First-principles data

PBE run on BaSrHf2O6 (space group P4/mmm) (remark: doubtful) finished: orientationally averaged effective hole mass (harmonic average) = 1.229 m₀
PBEsol run on Y6ScInN8 (space group C2/m), +4.5% uniaxial strain along [100] finished: orientationally averaged effective hole mass (harmonic average) = 0.509 m₀, E_strain = 25.42 meV/atom, axial stress under uniaxial loading (tensile positive) = 13.46 GPa
r2SCAN run on cubic perovskite calcium titanium oxide finished: orientationally averaged effective hole mass (harmonic average) = 1.148 m₀
PBEsol run on MgZn3O4 (space group P3m1), +1% biaxial strain in the (11-20) plane, other dimensions held finished: orientationally averaged effective hole mass (harmonic average) = 0.605 m₀, E_strain = 1.962 meV/atom, mean in-plane stress σ∥ (positive = tensile) = 2.917 GPa
LDA run on InGaS2 (space group P-6m2) finished: orientationally averaged effective hole mass (harmonic average) = 0.311 m₀
r2SCAN+rVV10 run on Al3B4N7 (space group Cm), at 4 GPa finished: orientationally averaged effective hole mass (harmonic average) = 1.152 m₀
PBE run on β-quartz GeO2 (space group P6222) (remark: doubtful) finished: orientationally averaged effective hole mass (harmonic average) = 3.158 m₀
r2SCAN+rVV10 run on LuO7Si2Y (space group C2/m), biaxially strained by -0.5% in the (100) plane finished: orientationally averaged effective hole mass (harmonic average) = 2.694 m₀
r2SCAN run on Ruddlesden–Popper KLaO4Ti (remark: doubtful) finished: orientationally averaged effective hole mass (harmonic average) = 4.676 m₀
revPBE run on ordered Sc0.25Ga0.5Al0.25N (space group Pm), +2% strain along the [010] axis, no transverse cell relaxation (remark: doubtful) finished: orientationally averaged effective hole mass (harmonic average) = 4.828 m₀
PBEsol run on yttrium orthoaluminate (space group Imma) finished: orientationally averaged effective hole mass (harmonic average) = 0.984 m₀, Voigt–Reuss–Hill shear modulus = 104.2 GPa, polycrystalline Young's modulus (Hill) = 266.4 GPa, νH = 0.278, longitudinal wave speed cL in a polycrystal = 7.925 km s⁻¹; vs lab value: YAlO3 (Pnma): longitudinal speed of sound 8.13 km/s (at room temperature, from the elastic moduli and density)
PBE run on Br3P3Rb4 (space group Cm) (remark: doubtful) finished: orientationally averaged effective hole mass (harmonic average) = 3.040 m₀
LDA run on zirconium dibromide, 2D form finished: orientationally averaged effective hole mass (harmonic average) = 0.957 m₀
AM05 run on O6Si2Sn (space group C2), at 16 GPa (remark: doubtful) finished: orientationally averaged effective hole mass (harmonic average) = 1.786 m₀
PBE run on zinc silicon nitride (space group P3m1) finished: orientationally averaged effective hole mass (harmonic average) = 0.589 m₀, Voigt–Reuss–Hill shear modulus = 91.44 GPa, polycrystalline Young's modulus (Hill) = 231.9 GPa, C11 = 299.4 GPa, C12 = 113.2 GPa
r2SCAN run on cubic perovskite RbZnF3 (space group Pm-3m), -1% biaxial strain in the (110) plane (remark: doubtful) finished: orientationally averaged effective hole mass (harmonic average) = 1.119 m₀
r2SCAN+rVV10 run on Cl6GaTi (space group R3) finished: orientationally averaged effective hole mass (harmonic average) = 3.818 m₀, largest atomic spin magnetic moment = 0.789 μ_B
PBE run on ordered Sn0.5Si0.5C (space group P3m1), +2.4% (0001) biaxial strain, out-of-plane dimension fixed finished: orientationally averaged effective hole mass (harmonic average) = 0.417 m₀, E_strain = 17.13 meV/atom, mean in-plane stress σ∥ (positive = tensile) = 8.506 GPa
PBEsol run on MgOSSr (space group R3m), at 4 GPa finished: orientationally averaged effective hole mass (harmonic average) = 0.606 m₀
PBE run on O9TeW2 (space group Cmmm), sheared by +1.5% between the [001] and [010] axes (remark: doubtful) finished: orientationally averaged effective hole mass (harmonic average) = 1.705 m₀
PBEsol run on AlGaO3 (space group Cm), biaxially strained by +0.75% in the (001) plane (remark: doubtful) finished: orientationally averaged effective hole mass (harmonic average) = 4.787 m₀
GLLB-SC run on F6Sn2Zn (space group Immm) (remark: doubtful) finished: orientationally averaged effective hole mass (harmonic average) = 3.013 m₀
GLLB-SC run on vacancy-ordered double perovskite rubidium hexabromoplatinate (remark: doubtful) finished: orientationally averaged effective hole mass (harmonic average) = 1.525 m₀
PBE+D3 run on CdMg2O6Zn3 (space group P3m1), biaxially strained by +2% in the (11-20) plane finished: orientationally averaged effective hole mass (harmonic average) = 1.150 m₀
PBE+D3(BJ) run on HfZrSe4 (space group P-3m1), +2.25% biaxial strain in the (0001) plane, other dimensions held (remark: doubtful: the gap is so narrow that the bands may be inverted) finished: orientationally averaged effective hole mass (harmonic average) = 0.424 m₀
PBE run on GaAl6Sb7 (space group I-4m2) finished: orientationally averaged effective hole mass (harmonic average) = 0.160 m₀
SCAN run on hafnium orthosilicate (space group Cmmm) finished: orientationally averaged effective hole mass (harmonic average) = 1.717 m₀
LAK run on GaN3Sc2 (space group Immm) finished: orientationally averaged effective hole mass (harmonic average) = 0.480 m₀
LDA run on ScGe2SbTe5 (space group P3m1), +0.5% biaxial strain in the (10-10) plane finished: orientationally averaged effective hole mass (harmonic average) = 0.126 m₀
PBE run on K2MgGeO4 (space group F-43m) (remark: doubtful) finished: orientationally averaged effective hole mass (harmonic average) = 2.352 m₀
rSCAN run on PbTe2Zn (space group P-4m2) (remark: doubtful) finished: orientationally averaged effective hole mass (harmonic average) = 0.399 m₀
PBE run on gadolinium oxyselenide (space group P-3m1), under uniaxial strain of -2.4% in the [0001] direction finished: orientationally averaged effective hole mass (harmonic average) = 0.688 m₀, largest atomic spin magnetic moment = 6.770 μ_B, E_strain = 4.853 meV/atom, axial stress under uniaxial loading (tensile positive) = -3.404 GPa